First-principles data

## Al₂ScYN₄ (space group Pmm2), ε_biax = -1% in the (001) plane
HSE03 results
calculated direct band gap: 1.726 eV

## cubic CsO₄Cl (space group F-43m)
DFT-PBE results
lowest optical phonon frequency at Γ (imaginary shown as negative): 23.12 cm^-1
average ε∞: 2.091
direction-averaged n(0): 1.446
refractive index difference ne − no: 0.000
experimental value: CsO4Cl (Pnma): refractive index = 1.479 (at 589 nm)

## hcp copper (space group P6₃/mmc)
vdW-DF results
remark: without LO-TO splitting
highest Γ-point phonon frequency: 229 cm^-1

## BiAuPF (space group P3m1)
PBE+D3(BJ) results
calculated VBM–CBM gap: 0.0 eV

## TaZrSe₂Te₂ (space group P2/m)
r2SCAN+SOC results
remark: doubtful: it includes the strain energy of another functional's geometry
ΔEf: -0.9 eV/atom

## anatase-type tin(IV) oxide, +2% [001] uniaxial strain
PET-OMat-S (machine-learned potential) results
E(ε) − E(0): 2.026 meV per atom
tension-positive uniaxial stress: 2.291 GPa

## In₂ScYN₄ (space group Cm), ε_biax = +1% in the (100) plane
DFT (r2SCAN) results
calculated direct band gap: 1.627 eV

## ScCsCl₃ (space group P6₃/mmc)
PET-OMat-S (machine-learned potential) results
ΔEf: -2.2 eV/atom

## FePt2Cu (space group Pmmm), +1% uniaxial strain along [010]
EAM (force field) results
cell volume per atom: 13 Å^3/atom

## Mo₄S₃Te₅ (space group P3m1)
rVV10 results
cell volume per atom: 23 Å^3/atom

## TiHfPb₂O₆ (space group Fm-3m)
DFT (r2SCAN) results
ΔEf: -2.7 eV/atom

## FeCo3Si4 (space group R3)
TPSS results
density of states N(E) averaged over approximately EF ± 0.2 eV: 0.546 states/eV per atom
spin polarization around the Fermi energy: -66.45 %
max. atomic spin moment ms: 0.461 μB

## CdO (cadmium monoxide) (space group F-43m), ε_biax = +1.5% in the (001) plane
PET-OMat-S (machine-learned potential) results
remark: without LO-TO splitting
highest Γ-point phonon frequency: 318 cm^-1
experimental value: unstrained CdO (rocksalt, Fm-3m): highest zone-centre phonon = 262 cm⁻¹ (infrared measurements)

## Sc2Si2O7 (space group P21/m)
MACE-MPA-0+D3(BJ) (machine-learned potential) results
cell volume per atom: 11 Å^3/atom
experimental value: Sc2Si2O7 (C2/m): volume = 11.47 Å³/atom (diffraction)

## Pb2ZrTiO6 (space group Pmm2)
DFT-PBEsol results
ΔEf: -2.5 eV/atom

## HfCa₂TeO₆ (space group C2/m)
SevenNet-l3i5 (machine-learned potential) results
lowest optical phonon frequency at Γ (imaginary shown as negative): -201.5 cm^-1

## half-Heusler YNiBi (space group F-43m), +1.5% biaxial strain in the (001) plane
DFT-PBEsol results
E(ε) − E(0): 5.885 meV per atom
mean biaxial stress (tension positive): 2.893 GPa

## HfSi₃C₄ (space group P3m1), under 5 GPa
LAK results
remark: doubtful
average electron effective mass: 0.85 m₀

## WVN₂ (space group Imm2), -3% [100] uniaxial strain
PET-MAD-S 1.6 (machine-learned potential) results
cell volume per atom: 9 Å^3/atom

## SnRuSr₂O₆ (space group I4/m), +1.5% [110] uniaxial strain
DFT-PBEsol results
cell volume per atom: 13 Å^3/atom

## Zn₂Hg₂S₃Se (space group P3m1)
Stillinger-Weber (force field) results
cell volume per atom: 23 Å^3/atom

## MnCoB4 (space group Pmm2), -1.2% biaxial strain in the (001) plane
CHGNet 0.3.0 (machine-learned potential) results
cell volume per atom: 8 Å^3/atom

## SnCo₃Nb₃GeSi₂ (space group Pm)
PET-OMat-S (machine-learned potential) results
cell volume per atom: 16 Å^3/atom

## LiF₂H (space group R-3m), ε_biax = +1% in the (0001) plane
SCAN results
E(ε) − E(0): 0.048 meV per atom
mean biaxial stress (tension positive): 0.922 GPa